1. ZnCr2O4 in Fd-3m: r2SCAN+D4 (remark: without LO-TO splitting) top zone-centre optical mode 692 cm^-1 [measured: highest zone-centre phonon 688 cm⁻¹ (cubic spinel, single crystal, 300 K, Raman scattering)]